DFT results

compound; symmetry; case; expt.; method; remark; result
Cu2MgGeTe4; Pmn21; -; -; hybrid DFT (HSE06); -; computed band gap 0.9 eV
BaB2C6; Cm; -; -; DFT (r2SCAN); -; energy of formation -0.2 eV/atom
NaAgCo₂O₄; P-6m2; temperature: 300; -; Boltzmann equation in PET-MAD, on a structure that the potential relaxed and DFT didn't; -; "mean lattice thermal conductivity at 300 K by the Boltzmann equation in a learned potential 45.83 W/(m K); lattice thermal conductivity in its best direction at 300 K by the Boltzmann equation in a learned potential 64.39 W/(m K); lattice thermal conductivity in its worst direction at 300 K by the Boltzmann equation in a learned potential 8.71 W/(m K); ratio of the best direction's lattice thermal conductivity to the worst's at 300 K by the Boltzmann equation in a learned potential 7.39; mean lattice thermal conductivity with one isotope of each element at 300 K by the Boltzmann equation in a learned potential 46.70 W/(m K); mean width of the phonons, as a share of their frequency, at 300 K by the Boltzmann equation in a learned potential 0.6 %"
cesium dimolybdate; P2₁/c; -; volume 19.39 Å³/atom (293 K, diffraction); r²SCAN+rVV10; -; volume 17 Å³/atom
Pb₃(CN₂)S₂; C2/m; -; -; DFT (r2SCAN); -; electronic permittivity 8.60
AcNi2; I41/amd; -; -; DFT (r2SCAN); the magnetic order is undecided; net moment 0.1 μB/atom
Ba3IrN3; P63/m; -; -; r²SCAN+rVV10; -; "density 6.85 g/cm³; energy above competing phases 18 meV/atom; cohesive energy 4.76 eV/atom; states at Fermi level 0.44 per eV per atom"
SrPtAl₂Si; I4mm; -; -; DFT (r2SCAN); -; volume 20 Å³/atom